DFT results

cristobalite-type NOP (I212121) by DFT-r2SCAN -> modulus of rigidity (G) 60 GPa, modulus of elasticity 133 GPa
tetragonal Co3Ga4Pt (P4/mmm) by DFT-r2SCAN -> modulus of rigidity (G) 66 GPa, modulus of elasticity 176 GPa
orthorhombic O3SbV (Pnma) by r2SCAN+U -> modulus of rigidity (G) 72 GPa, modulus of elasticity 187 GPa
orthorhombic Ag2CsTaTe4 (Ama2) by DFT-r2SCAN -> modulus of rigidity (G) 5 GPa, modulus of elasticity 14 GPa
monoclinic O12SnTiZr4 (P21) by DFT-r2SCAN -> modulus of rigidity (G) 64 GPa, modulus of elasticity 171 GPa
hexagonal Al3C8V12 (P63/mcm) by DFT-r2SCAN -> modulus of rigidity (G) 159 GPa, modulus of elasticity 382 GPa
rhombohedral CFSc2 (R-3m) by DFT-PBEsol -> modulus of rigidity (G) 67 GPa, modulus of elasticity 165 GPa
rhombohedral SiTe (R3m) by DFT-r2SCAN -> modulus of rigidity (G) 36 GPa, modulus of elasticity 82 GPa
tetragonal HgLa2Sr2Tl2Zn (P-4m2) by DFT-r2SCAN -> modulus of rigidity (G) 23 GPa, modulus of elasticity 59 GPa
rhombohedral AlGeSe (R-3m) by r2SCAN+rVV10 -> modulus of rigidity (G) 23 GPa, modulus of elasticity 58 GPa
C-type O3Sc2 by DFT-r2SCAN -> modulus of rigidity (G) 87 GPa, modulus of elasticity 225 GPa [lab value: shear modulus = 90.52 GPa (sonic resonance), Young's modulus = 225 GPa (ceramic)]
takedaite (B2Ca3O6) by DFT-r2SCAN -> modulus of rigidity (G) 39 GPa, modulus of elasticity 102 GPa